Ge4OS3 (Pm), -0.8% uniaxial strain parallel to [010]
functional: LDA
cell volume per atom: 18.0 Å^3/atom

YScTa2O8 (P2), (001) plane strained biaxially by -0.8%
functional: GLLB-SC
remark: doubtful
m_e*: 1.93 mₑ

ScTaPd2Ga2 (Pmc2_1)
functional: GGA-PBEsol
cell volume per atom: 16.1 Å^3/atom

CdZnSeTe (P3m1)
functional: GGA-PBE
lowest ω_opt(Γ) (< 0 if imaginary): 35.36 1/cm

SrAl2Se4 (Cccm)
functional: r²SCAN
theoretical electronic band gap: 3.68 eV

RuCoNi2Si8 (Cmmm), +1.5% biaxial strain in the (001) plane
functional: GFN1-xTB (tight binding)
elastic strain energy: 2.539 meV per atom
average in-plane stress (tensile positive): 1.712 GPa

RbCd2AsSe (I-4m2)
functional: SCAN
remark: doubtful: it includes the strain energy of another functional's geometry
formation enthalpy: -0.52 eV/atom

TaNb2C3 (Immm), +1% biaxial strain in the (001) plane
functional: r²SCAN
remark: without LO-TO splitting
highest Γ-point phonon frequency: 636 1/cm

Ge4P2BrCl, sheet, +6% uniaxial strain in its plane, at right angles to a shortest lattice vector
functional: GGA-PBEsol
remark: doubtful
valence band maximum below the vacuum level: 5.41 eV

ordered NbS0.5Se1.5 (P-6m2), (0001) plane strained biaxially by +1%
functional: PBE+D3(BJ)
elastic strain energy: 2.583 meV per atom
average in-plane stress (tensile positive): 1.923 GPa

SnSiGe2 (P3m1), at 3 GPa
functional: GGA-PBE
change in cell volume: -4.657 %

Ba3ZrSn2O9 (P4/mmm), (001) biaxial strain, ε_∥ = +2.4%, ε_⊥ = 0
functional: GGA-PBE
m_e*: 0.21 mₑ

NiFe (C2/m)
functional: PW91
N(E) within ~0.2 eV of E_F: 0.956 states/eV per atom
average band velocity magnitude at E_F: 2.645 10⁵ m/s
spin polarization near E_F: -63.85 %
maximum site-projected spin moment: 2.559 Bohr magnetons
observed: Fe0.5Ni0.5 (alloy, Fm-3m): ordered moment = 2.54 μB (single crystal, for Fe, 300 K, disordered, neutron scattering)

Pt2PAsSe6 (Cm)
functional: LDA
N(E) within ~0.2 eV of E_F: 0.565 states/eV per atom

alpha-CsSnI3 (Pm-3m), +2% uniaxial strain along [001], other dimensions held
functional: r²SCAN
remark: doubtful
elastic strain energy: 2.260 meV per atom

BaHfPCl (R3m)
functional: GGA-PBEsol
formation enthalpy: -1.21 eV/atom

BaPI (Cc), (010) plane strained biaxially by +2.4%
functional: GGA-PBE
cell volume per atom: 37.6 Å^3/atom

ordered Hf0.5Ti0.5O2 (F-43m)
functional: GW (G0W0 from PBE)
theoretical E_g^dir: 6.260 eV

cadmium germanium diarsenide (Aem2), (100) plane strained biaxially by -0.8%
functional: GGA-PBEsol
theoretical electronic band gap: 0.00 eV
observed: unstrained CdGeAs2 (I-42d): band gap = 0.53 eV (0 K)

ordered W0.25Mo0.75N (P-6m2), +1.2% [11-20]/[1-100] shear strain
functional: PET-OMAD-S (machine-learned potential)
elastic strain energy: 0.726 meV per atom
stress in shear: 1.995 GPa

Li2BiAsO6 (P4/m)
functional: GGA-PBEsol
remark: doubtful
N(E) within ~0.2 eV of E_F: 0.116 states/eV per atom

Tl2TaNbS5O (Pmmm), under 3 GPa
functional: GGA-PBEsol
remark: doubtful
density of states at the Fermi level: 0.215 states/eV per atom

bct elemental tin (I4/mmm)
functional: LDA
Debye characteristic temperature from elastic data: 149.9 K
observed: Sn (white, I41/amd): Debye temperature = 195 K

Pb2ZrSiO6 (Amm2)
functional: r²SCAN
directionally averaged hole effective mass (harmonic mean): 0.502 mₑ

LaSbV2O8 (I-4m2)
functional: PBE+U
lattice constant a: 7.404 Å
c: 6.505 Å

ThSbTe (P4/nmm)
functional: optB88-vdW
N(E) within ~0.2 eV of E_F: 0.496 states/eV per atom

BiTaTe4 (Pmn2_1)
functional: CHGNet 0.3.0+D3(BJ) (machine-learned potential)
cell volume per atom: 29.8 Å^3/atom

ordered Zr0.25Hf0.75N (Cmmm)
functional: GGA-PBE
cell volume per atom: 11.8 Å^3/atom

AgNa7O4 (R-3m)
functional: GGA-PBE
volumetric mass density: 2.195 g/cm3
mean distance to the closest neighbouring atom: 2.150 Å
lattice constant a: 7.239 Å
c: 16.64 Å
average nearest-neighbor distance at the 2-coordinate Na site: 2.188 Å

GePb2C3 (P3m1)
functional: rev-vdW-DF2
N(E) within ~0.2 eV of E_F: 0.296 states/eV per atom

4H-carborundum (P6_3mc), starting from the P63mc structure
functional: LDA
formation enthalpy: -0.27 eV/atom
observed: formation enthalpy = -66.6 kJ/mol (4H)

fluorite-type MgF2 (Fm-3m)
functional: GGA-PBE
remark: without LO-TO splitting
highest Γ-point phonon frequency: 381 1/cm
observed: MgF2 (rutile, P42/mnm): highest zone-centre phonon = 511.2 cm⁻¹ (single crystal, 300 K, Raman spectroscopy)